DFT results

compound, space group, observed, functional, mean atomic volume [Å³/atom]
Cr2 Np1 Si2, "I4/mmm, no. 139", -, DFT-r2SCAN, 17.0
Ag3 Br2 F6 Mn1, "C2/m, no. 12", -, r2SCAN+U, 16.7
Na4 P4 Si1 Yb2, "Cc, no. 9", -, DFT-r2SCAN, 22.2
VIr6Al5, Immm, -, DFT-r2SCAN, 13.6
In1 Pa1 S4 Tl2, "P2/m, no. 10", -, r2SCAN+rVV10, 27.5
Ba3 Pt1, "Cmcm, no. 63", -, r2SCAN+rVV10, 43.5
pyrochlore Bi2Rh2O7, -, -, DFT-r2SCAN, 12.3
Zr2Cu2Zn, P4/mbm, -, DFT-r2SCAN, 16.9
Hf1 N6 Ti5, "C2/m, no. 12", -, DFT-r2SCAN, 9.9
RaCeMn2O5, P4/mmm, -, r2SCAN+U, 14.0
Bi1 F6 Mg1, "P-31c, no. 163", -, DFT-r2SCAN, 13.9
TiRh3Ge2, P63/mmc, -, DFT-r2SCAN, 14.5
Ce2 N6 Nd1 Y3, "C2/m, no. 12", -, DFT-r2SCAN, 15.6
Li5GaO4, Pmmn, Li5GaO4 (Pbca): volume = 9.60 Å³/atom (diffraction), DFT-r2SCAN, 9.5
BaMg2PdGa, P4/mmm, -, DFT-r2SCAN, 25.6
Ag2 Pd2 Pt1, "R-3m, no. 166", -, DFT-r2SCAN, 15.8